CuP2 (space group P2_1/c), (110) surface, film thickness 10.6 Å; r2SCAN meta-GGA; surface energy γ 0.82 J m-2
matlockite-type BaFI (space group P4/nmm); DFT (PBEsol); calculated Eg^dir 3.759 eV
GaIn2PAs2 (space group Imm2), (010) surface, film thickness 4.2 Å; MACE-MPA-0 (machine-learned potential); surface energy γ 0.44 J m-2
InAlYN3 (space group P3m1), (11-20) surface, film thickness 6.5 Å; r²SCAN0; E_vac − E_CBM 3.09 eV
Sn2PtS4Se2 (space group P3m1); PET-OMat-S+D3(BJ) (machine-learned potential); ΔHf -0.46 eV atom⁻¹
Pb2SnLa (space group P4/mmm); MACE-MPA-0 (machine-learned potential); bulk modulus K 52 GPa
tetragonal SnP, (110) surface, film thickness 13.5 Å; DFT-LDA (remark: doubtful: it includes the strain energy of another functional's geometry); surface energy γ 0.66 J m-2
NbTaPdS6 (space group Cm), 2D sheet, 2-layer slab; DFT (PBEsol); work function Φ 5.66 eV
ZrVC2 (space group P4/mmm); DFT (PBE); DOS within ~0.4 eV of EF 0.443 states/eV per atom
WNbS3Se (space group P3m1), neutral W-on-Se antisite (W_{Se}), supercell size: 24 atoms; GFN1-xTB (tight binding) (remark: doubtful: it relaxed to a cell whose proportions differ from the given one's by over 8%); DOS within ~0.4 eV of EF 0.522 states/eV per atom
Pt3ZrSi4 (space group Pm), neutral vacancy on the Pt sublattice (V_{Pt}) (site 1 of 3), 32-atom simulation cell, with respect to the elemental phases; DFT (PBE); E_form 1.35 eV
TiTa2C3 (space group Immm), (001) surface, film thickness 18.8 Å; r2SCAN meta-GGA; work function Φ 4.02 eV
Al3InAsP3 (space group Cm); r2SCAN meta-GGA; average volume per atom 22.3 Å³/atom
trigonal Te (space group P3121), (0001) surface, 15.9 Å film; PBEsol+D3; work function Φ 4.43 eV [experimental value: Te (P3121): work function = 4.95 eV]
Mo2W2S5Se3, I at the Se position (I_{Se}) (site 2 of 3) in a sheet, 11.1% I-doped; r2SCAN meta-GGA; total magnetization of the cell 1 Bohr magnetons; maximum local spin moment 0.701 Bohr magnetons
HfSSe (space group P3m1), 2D sheet, 2-layer slab; DFT-LDA; hole conductivity effective mass (directional harmonic mean) 0.187 m₀
α-quartz GeO2, (0001) surface, film thickness 9.6 Å; SevenNet-0 (machine-learned potential); surface energy γ 0.52 J m-2
ScTe (space group P6_3/mmc), Cl at the Te position (Cl_{Te}) (site 1 of 2), 25% Cl-doped; DFT (PBEsol); DOS within ~0.4 eV of EF 0.781 states/eV per atom
ZrHfO4 (space group Pmmn); SevenNet-l3i5 (machine-learned potential); average volume per atom 11.5 Å³/atom
Hf3S5Se (space group P3m1); r²SCAN+D3(BJ); unit cell dimension a 3.640 Å; unit cell dimension c 17.77 Å
fluorite-type SrCl2 (space group Fm-3m), (111) surface, film thickness 4.0 Å; PET-OMat-S (machine-learned potential); surface energy γ 0.18 J m-2
AlCuSiSe4 (space group C2), Mg at the Cu position (Mg_{Cu}), 1-in-6 replacement; r2SCAN meta-GGA; substitutional energy -2.06 eV
Nb2Sc2SrBa3O12 (space group P4mm); revPBE; calculated band-gap energy 0.60 eV
Al2O3 (space group R-3), (11-20) surface, film thickness 9.6 Å; HSE06@PBE; ionization energy 8.66 eV
trigonal Mg3Sb2, neutral vacancy on the Sb sublattice (V_{Sb}), supercell size: 30 atoms; B3LYP (remark: doubtful); total magnetization of the cell 1 Bohr magnetons
Sb2Se3 (space group Pnma), sheet, 2 layers; PBE+D3(BJ); E_vac − E_CBM 4.22 eV [experimental value: Sb2Se3 (Pnma): electron affinity = 4.15 eV]
WRuO4 (space group Cmmm), under -2% of biaxial strain in the (010) plane ({110} on the underlying tetragonal axes); r2SCAN meta-GGA; DOS within ~0.4 eV of EF 0.426 states/eV per atom
Al4ZnPd (space group R-3m), (11-20) surface, film thickness 8.3 Å; PET-MAD-S 1.6 (machine-learned potential); surface energy γ 1.35 J m-2
Si2Ge2H, sheet, with Cl for the outermost H; HSE06@PBE; ionization energy 5.93 eV
rock-salt RbH, neutral vacancy on the Rb sublattice (V_{Rb}), hydrogen-rich, 32 atoms/cell; DFT (PBEsol); E_form 2.46 eV
ZnMg5O6 (space group P31m), neutral vacancy on the O sublattice (V_{O}) (site 2 of 3), 36-atom simulation cell, with respect to the elemental phases; r2SCAN meta-GGA; E_form 6.82 eV
GaSe, 2D sheet; DFT-LDA; E_vac − E_CBM 4.42 eV